Computed values

monoclinic Hg3Se2Br2 [C2/m] by DFT-LDA => ΔEf -0.33 eV per atom
orthorhombic perovskite NaMnF3 by AM05 => a-axis length 5.765 angstrom, lattice constant b 8.022 angstrom, c-axis lattice parameter 5.558 angstrom [measured: a = 5.747, b = 8.004, c = 5.548 Å (diffraction, on the paper's own axes)]
SrMgSnSe4 [Fdd2] by HSE06, corrected for spin-orbit coupling => ΔEf -1.24 eV per atom
low-temperature argyrodite Ag8SnSe6 by r2SCANh (remark: it relaxed far from the starting structure) => cell volume per atom 23.2 Å³/atom [measured: volume = 22.80 Å³/atom (diffraction)]
cubic Cu3N by vdW-DF2 (remark: without LO-TO splitting) => highest-frequency Γ mode without LO–TO splitting 542 cm⁻¹ [measured: Cu3N (cubic anti-ReO3, Pm-3m): highest zone-centre phonon = 629.1 cm⁻¹ (film, FTIR reflectivity and transmissivity)]
K3Cr2P3S12 [P21/c] by rev-vdW-DF2 (remark: it relaxed far from the starting structure) => a-axis length 9.692 angstrom, lattice constant b 11.951 angstrom, c-axis lattice parameter 19.348 angstrom, lattice parameter β 113.66 °
orthorhombic KFeO2 [Pbca] by PBE0 => a-axis length 5.622 angstrom, lattice constant b 11.272 angstrom, c-axis lattice parameter 15.913 angstrom [measured: a = 5.577, b = 11.227, c = 15.89 Å (diffraction, on the paper's own axes)]
CuAs2O4 [P42/mbc] by rev-vdW-DF2 => ΔEf -1.08 eV per atom
cubic Ba4Ag3Ge20 [Pm-3n] by DFT (r2SCAN) => a-axis length 10.876 angstrom [measured: a = 10.847 Å (clathrate type I, 298 K)]
monoclinic Bi2Mo3O12 [P2_1/c], geometry: r2SCAN by GLLB-SC => calculated smallest direct gap 4.06 eV [measured: band gap = 2.88 eV]
CrB-type NbB by hybrid DFT (HSE06) => cell volume per atom 11.3 Å³/atom [measured: volume = 11.39 Å³/atom (diffraction)]
hexagonal Be3Al2Si6O18 [P6/mcc] by r2SCAN, Reuss's bound at 300 K => bulk modulus B 182 GPa [measured: bulk modulus = 170 GPa (beryl, single crystal, isothermal, single-crystal XRD compression)]